Calculated properties

Q: What does CHGNet 0.3.0 (machine-learned potential) give for HfWO₄(010) [Cmmm] (7.0-Å-thick slab)?
A: The surface energy σ is 0.63 J/m2.

Q: What does HSE06 give for a neutral Si monovacancy (next to 1 Si and 3 Sn) in ordered Sn₀.₂₅Si₀.₇₅ [P3m1] (36 atoms per supercell)?
A: The computed HOMO-LUMO energy gap ΔEHL is 0.000 eV and the maximum local spin moment is 0.000 Bohr magnetons.

Task: estimate the PBE result for the (10-11) surface of ilmenite NaSbO3 [R-3] (18.0 Å film).
Answer: computed lowest direct bandgap 1.774 eV
Measurements on bulk NaSbO3 (ilmenite, R-3) find a band gap of 3.6 eV.

Task: estimate the LDA result for F substituting for N (next to 6 Mo) in VMo3N4 [P-3m1] (under -1% of biaxial strain in the (0001) plane, 6.25% F).
Answer: N(E) within ~0.4 eV of EF 0.452 states/eV per atom

Q: What does PBEsol give for a neutral N vacancy (site 1 of 3) in Hf4TiC2N3 [Cm] (30-atom cell)?
A: The N(E) within ~0.4 eV of EF is 0.252 states/eV per atom.

Task: estimate the PBE+D3(BJ) result for ordered NbW₀.₅Mo₀.₅S₄ [P3m1].
Answer: formation energy from the elements -1.07 eV atom⁻¹

Q: What does optB88-vdW give for HfNiSi₄(11-20) [R-3m] (3.7-Å-thick slab)?
A: The work function is 4.22 eV.

Task: estimate the PBEsol result for the (101) surface of CuO [P42/mmc] (7.7 Å film) (remark: doubtful: it includes the strain energy of another functional's geometry).
Answer: surface energy σ 0.83 J/m2

Q: What does vdW-DF-cx give for NiIrSi₂ [Pmn2₁] (remark: doubtful: it includes the strain energy of another functional's geometry)?
A: The formation energy from the elements is -0.64 eV atom⁻¹.

Task: estimate the LDA result for TiReFeCo(110) [P4mm] (6.2-Å-thick slab).
Answer: N(E) within ~0.2 eV of EF 1.519 states/eV per atom, electron spin polarization in an energy window around EF -25.30 % and maximum local spin moment 1.402 Bohr magnetons

Task: estimate the PBE result for the (10-10) surface of hcp Ni [P63/mmc] (12.9 Å film).
Answer: magnetic moment per atom 0.65 μB per atom

Q: What does RPBE give for ordered CdS₀.₇₅Se₀.₂₅ [Amm2] (remark: doubtful: it includes the strain energy of another functional's geometry)?
A: The formation energy from the elements is -0.61 eV atom⁻¹.

Q: What does WC give for Cu₃Sn(0001) [P6₃/mmc] (6.5-Å-thick slab)?
A: The work function is 4.56 eV.

Task: estimate the PBE result for ordered In₀.₈Al₀.₂P₀.₈As₀.₂(11-20) [R3m] (8.3-Å-thick slab) (remark: doubtful: it includes the strain energy of another functional's geometry).
Answer: surface energy σ 0.55 J/m2

Q: What does PET-OMAD-S (machine-learned potential) give for Hg substituting for Zn (site 1 of 2) in Cd2Zn2S3Se [P3m1] (1 in 8)?
A: The substitution energy is 1.13 eV.

Q: What does PBEsol give for GeBiSbTe₄ [C2/m] (remark: doubtful: it includes the strain energy of another functional's geometry)?
A: The formation energy from the elements is -0.14 eV atom⁻¹.

Task: estimate the SCAN result for Al2AsSb [R3m].
Answer: computed width of the largest electronic gap close to EF 0.790 eV and computed HOMO-LUMO energy gap ΔEHL 0.790 eV

Task: estimate the HSE06 result for PbSbO₂Cl(100) [Cmcm] (5.7-Å-thick slab).
Answer: valence band maximum below the vacuum level 6.91 eV

Task: estimate the PBEsol result for wurtzite MgTe(10-10) (11.9-Å-thick slab).
Answer: electron affinity (EA) 3.44 eV

Q: What does r2SCAN give for Se substituting for Cl in novgorodovaite (CaCH₂O₃Cl) (substituted fraction x = 1/4)?
A: The a is 9.905 Å, the lattice parameter b is 7.309 Å, the c-axis lattice parameter is 6.918 Å, the average distance from the dopant site to its 2 nearest neighbors is 2.246 Å and the change in average atomic volume is 1.637 %.

Q: What does PBEsol give for Pd substituting for Pt in PtInGa [F-43m] (1 in 8)?
A: The a is 6.158 Å, the average distance from the dopant site to its 8 nearest neighbors is 2.661 Å and the change in average atomic volume is -0.212 %.

Q: What does PBE give for rutile GeO₂ (remark: doubtful: it includes the strain energy of another functional's geometry)?
A: The formation energy from the elements is -1.59 eV atom⁻¹.
Experiment gives it a formation enthalpy of -580.1 kJ/mol (298.15 K).

Task: estimate the LDA result for a sheet of CdMnCl₄ [C2/m] (1-layer) (remark: doubtful).
Answer: directionally averaged hole effective mass (harmonic mean) 1.398 m_0

Q: What does PBE0 give for ordered Ti₀.₅Zr₀.₅O₂ [I-4m2]?
A: The computed energy band gap is 4.50 eV.
In the lab, Ti0.5Zr0.5O2 (alloy, Pbcn) shows a band gap of 3.65 eV (diffuse reflectance at room temperature).

Q: What does MACE-MPA-0 (machine-learned potential) give for wurtzite GaAs(11-20) [P6₃mc] (8.0-Å-thick slab)?
A: The surface energy σ is 0.51 J/m2.
When GaAs (F-43m) is measured, the surface energy is 0.87 J/m² ((110) face, fracture energy, fracture experiments).

Q: What does PBEsol give for a neutral Te monovacancy (next to 1 Bi and 2 Sc) in a sheet of BiScSeTe₂ (20 atoms per supercell) (remark: doubtful)?
A: The valence band maximum below the vacuum level is 4.89 eV.

Q: What does PBEsol give for Fe₃Ni₂(110) [C2/m] (3.7-Å-thick slab)?
A: The magnetic moment per atom is 1.95 μB per atom.

Task: estimate the PBE result for a sheet of CdI2-type FeBr₂ [P-3m1] (4L).
Answer: work function 4.93 eV

Q: What does LDA give for SnSi₂Ge₃ [Cmc2₁]?
A: The formation energy from the elements is 0.04 eV atom⁻¹.

Q: What does PBE+D3(BJ) give for ordered AlTe₀.₅Se₀.₅ [R3m]?
A: The a is 3.901 Å, the c-axis lattice parameter is 24.92 Å, the ρ is 3.952 g/cm³, the mean nearest-neighbour (NN) spacing is 2.549 Å and the average interlayer distance d is 8.306 Å.

Task: estimate the vdW-DF-cx result for hexagonal MoTe₂.
Answer: computed lowest direct bandgap 1.030 eV
In the lab, it shows a smallest direct gap of 1.06 eV (spectroscopic ellipsometry).

Task: estimate the PBEsol result for B substituting for Si (next to 1 C) in Si₃CGe₂ [P3m1] (substituted fraction x = 1/12).
Answer: N(E) within ~0.4 eV of EF 0.144 states/eV per atom